Calculated properties

Q: What does rev-vdW-DF2 give for a Sb-for-S substitution (SbS) in AgZn2MnS4 [I-42m, tetragonal] (substituted fraction x = 1/16)?
A: The mean density of states in a window of roughly ±0.4 eV centred on E_F is 0.289 states/eV per atom, the spin polarization near the Fermi level is 79.78 %, the net spin magnetization integrated over the cell is 14.97 μ_B and the highest spin magnetic moment among all atomic sites is 3.734 μ_B.

Task: estimate the LDA result for a Zr-for-Y substitution (ZrY) in Mg3Y3Ir2Zn [P31m, trigonal] (substituted fraction x = 1/9).
Answer: mean density of states in a window of roughly ±0.4 eV centred on E_F 0.664 states/eV per atom

Q: What does PBEsol give for B19 TiAu [Pmma, orthorhombic]?
A: The mean density of states in a window of roughly ±0.4 eV centred on E_F is 1.076 states/eV per atom, the spin polarization near the Fermi level is 7.76 %, the Hill-averaged shear modulus G_H is 54.07 GPa, the E_Hill is 144.9 GPa, the highest spin magnetic moment among all atomic sites is 0.475 μ_B and the Poisson's ratio (Hill) is 0.340.
Experiment gives it an ordered moment of 0.15 μB (for Ti, at 2 K, by neutron diffraction, on a polycrystal).

Task: estimate the r2SCAN+SOC result for Ag substituting for Pd in CaPd2Zn2 [P4/mbm] (1 in 12).
Answer: mean density of states in a window of roughly ±0.4 eV centred on E_F 0.336 states/eV per atom